Simulation summary

[HSE06@PBE] Zn3O2S [Imm2]: calculated smallest direct gap = 1.630 eV
[PBE] SrSi2 [P4332]: longitudinal speed of sound in a polycrystal = 5.429 km/s, transverse speed of sound in a polycrystal = 3.023 km/s, elastic Debye temperature = 349.9 K; vs expt.: Debye temperature = 380 K (polycrystal, from elastic constants, quoted from Hashimoto et al.)
[LDA] rock-salt ScN, (110) slab, 4.7 Å thick film: work function = 3.67 eV
[optB88-vdW] PtSnS2Se2 [Pm]: calculated band gap = 0.23 eV
[HSEsol] ordered PtS1.5Te0.5, freestanding sheet (remark: doubtful): ionization energy = 5.43 eV
[LDA] hcp Ag, (0001) slab, 4.8 Å thick film: density of states within about 0.2 eV of the Fermi level = 0.308 states/eV per atom
[r²SCAN] MgZn2As2P4 [P-42m]: lattice constant a = 5.711 Å, lattice constant c = 5.797 Å
[r²SCAN] Nb2CN [Imm2], (100) slab, 7.5 Å thick film: density of states within about 0.2 eV of the Fermi level = 0.676 states/eV per atom
[PET-OMat-S (machine-learned potential)] TaP [P-6m2], (11-20) slab, 11.5 Å thick film: surface energy = 2.35 J/m2
[PBE] InSi2TaO8 [I-4m2], Cd substituting for In, 1 in 4 (remark: doubtful: the moment doesn't fit the electron count, so bands are partly filled on this k-mesh): net spin moment of the cell = 0.504 μB, largest spin moment on one atom = 0.036 μB
[HSE06] HgCd5S3Te3 [Pm]: calculated band gap = 0.89 eV
[PET-MAD-S 1.6 (machine-learned potential)] Nb2TaN3 [P-6m2], neutral Ta monovacancy (VTa), relative to the pure elements, supercell of 24 atoms: formation energy = 3.19 eV
[LDA] MoTiN2 [P-3m1], (10-10) slab, 9.7 Å thick film: density of states within about 0.2 eV of the Fermi level = 0.440 states/eV per atom
[r²SCAN] Ga5Al3Te2Se2S4, freestanding sheet: energy of mixing from Al4TeSeS2 and Ga4TeSeS2 as such sheets = -3.520 meV/atom
[PET-MAD-S 1.6+D3(BJ) (machine-learned potential)] Bi2Sb2SeTe5 [C2/m]: shear modulus (Hill average) = 16.73 GPa, Young's modulus (Hill average) = 42.37 GPa
[r²SCAN] Pd6GeSi2 [P31m], neutral Pd monovacancy (VPd) (4-fold site), simulation box of 27 atoms: mean outward shift of the defect site's first shell of neighbours = -0.074 Å, largest shift of a host atom = 0.340 Å
[PBE] Cd2AsCl [P3m1] (remark: doubtful: it includes the strain energy of another functional's geometry): formation energy = -0.39 eV/atom
[r²SCAN0] GaK3O3 [C2/m]: calculated widest gap near the Fermi level = 5.417 eV, calculated gap between filled and empty levels = 5.417 eV
[LDA] TiSSe [P3m1]: volume = 18.8 Å³/atom
[LDA] Al2Ta3Ti3C4 [P3m1], Ag-for-Ti substitution (AgTi) (site 3 of 3), Ag doping level: 16.7%: density of states within about 0.4 eV of the Fermi level = 0.350 states/eV per atom
[LDA] ordered Sn0.2Si0.8C [Cm], neutral C monovacancy (VC) (site 3 of 5), relative to the pure elements, supercell of 30 atoms: formation energy = 4.56 eV
[HSE06] Nb3As [Pm-3n]: calculated band gap = 0.00 eV; vs expt.: Nb3As (Ti3P type, P42/n): band gap = 0 eV (a metal, no gap)
[PBEsol] SrCsBr3 [Pnma], (100) slab, 8.4 Å thick film: mean distance to the nearest neighbour = 3.039 Å, distance between the film's outermost nuclei = 7.128 Å, shortest distance between two atoms = 2.877 Å
[PBEsol] Cs2O [Pnnm]: volume = 31.6 Å³/atom; vs expt.: Cs2O (R-3m): volume = 33.10 Å³/atom (diffraction)